{"compound": "ZnPb₃S₄", "space_group": "R-3m", "method": "HSE", "formation energy from the elements [eV per atom]": -0.5}
{"compound": "C₈H₁₀", "space_group": "P2₁/c", "system": "at 4 GPa", "method": "HSE06+D3", "calculated Eg^dir [eV]": 5.009}
{"compound": "Ni₃Pt₅", "space_group": "I-4m2", "method": "HSEsol", "calculated bandgap [eV]": 0.0}
{"compound": "Ga₄PtIrSr₂", "space_group": "Amm2", "system": "+1.5% (001) biaxial strain", "method": "GGA-PBEsol", "DOS near EF (about ±0.2 eV) [states/eV per atom]": 0.426, "ΔE vs. the undeformed cell [meV per atom]": 4.261, "average in-plane normal stress (+ tensile, − compressive) [GPa]": 2.347}
{"compound": "Ir₆Hf₃ScY₂", "space_group": "Immm", "method": "TASK", "DOS near EF (about ±0.4 eV) [states/eV per atom]": 0.546}
{"compound": "Cu₂USi₂", "space_group": "I4/mmm", "method": "optB88-vdW", "reflectance (589 nm) [%]": 49.14, "real part of the complex refractive index at 589 nm": 3.789, "k at 589 nm": 2.621, "real part of the complex refractive index at 193 nm": 1.891, "k at 193 nm": 2.572}
{"compound": "ZrTeSe", "space_group": "P-3m1", "method": "r2SCAN+rVV10", "formation energy from the elements [eV per atom]": -1.3}
{"compound": "wolframite-type TaScO₄", "system": "-1.2% uniaxial deformation along [010]", "method": "GGA-PBEsol", "remark": "doubtful", "CBM effective mass [m_0]": 1.73}
{"compound": "Cu₂Ni₃Co", "space_group": "P3m1", "method": "EAM (force field)", "isotropic shear modulus μ (Hill approximation) [GPa]": 72.27, "polycrystalline Young's modulus (Hill) [GPa]": 186.9, "elastic modulus C11 [GPa]": 276.2, "elastic modulus C12 [GPa]": 104.0, "elastic modulus C13 [GPa]": 78.47, "elastic modulus C33 [GPa]": 282.1}
{"compound": "SnMoS₂Se₂", "space_group": "C2/m", "method": "r2SCAN+rVV10", "DOS near EF (about ±0.2 eV) [states/eV per atom]": 0.419, "isotropic shear modulus μ (Hill approximation) [GPa]": 26.19, "polycrystalline Young's modulus (Hill) [GPa]": 64.31, "Voigt-Reuss-Hill Poisson ratio ν_VRH": 0.228}
{"compound": "Co₃Fe₂Mn", "space_group": "C2/m", "method": "GGA-PBEsol", "spin polarization P close to the Fermi level [%]": -16.90, "largest atomic spin magnetic moment [μB]": 2.471}
{"compound": "SiSn", "space_group": "P63mc", "system": "+2% biaxial strain in the (0001) plane", "method": "GGA-PBEsol", "remark": "without LO-TO splitting", "top zone-centre optical mode [cm^-1]": 334}
{"compound": "Gd2B3C2", "space_group": "Cmmm", "method": "PBEsol+U", "net spin moment [μ_B/atom]": 2.1}
{"compound": "tetragonal PbCsBr₃", "method": "r²SCAN", "directional harmonic mean hole mass ⟨1/mh*⟩⁻¹ [m_0]": 0.244, "expt.": "PbCsBr3 (Pnma): hole mass = 0.24 m_e (single crystal, angle-resolved photoelectron spectroscopy)"}
{"compound": "NbAlCo", "space_group": "P63/mmc", "method": "GGA-PBEsol", "B0 [GPa]": 191}
{"compound": "C₃H₉In", "space_group": "P4₂/n", "system": "at 4.5 GPa", "method": "HSE06+D3(BJ)", "calculated bandgap [eV]": 5.2}
{"compound": "orthorhombic CdP₂", "method": "MACE-MPA-0 (machine-learned potential)", "V/N [Å^3/atom]": 24, "expt.": "volume = 23.07 Å³/atom (diffraction)"}
{"compound": "In₂Al₃AuSe₈", "space_group": "P-4", "method": "HSE", "calculated Eg^dir [eV]": 1.684, "median of the optical transition energies [eV]": 6.213}
{"compound": "Th₂NAsO", "space_group": "P1", "method": "HSE", "calculated bandgap [eV]": 1.3}
{"compound": "SnIn₂I₄", "space_group": "C2/m", "method": "GGA-PBEsol", "remark": "doubtful", "CBM effective mass [m_0]": 0.39}
{"compound": "PbCoMn₂", "space_group": "F-43m", "system": "with the lattice vectors of Mn₂CoGe", "method": "DFT-LDA", "remark": "doubtful", "net spin moment [μ_B/atom]": 0.7}
{"compound": "Sn₂ZnSr", "space_group": "Cmcm", "system": "with the lattice vectors of SrAuSn₂", "method": "r²SCAN", "DOS near EF (about ±0.2 eV) [states/eV per atom]": 0.299}
{"compound": "HfZrO4", "space_group": "I41/amd", "method": "GGA-PBEsol", "V/N [Å^3/atom]": 11}
{"compound": "Zr5Au4Co", "space_group": "P4/mmm", "method": "SevenNet-l3i5 (machine-learned potential)", "remark": "without LO-TO splitting", "top zone-centre optical mode [cm^-1]": 158}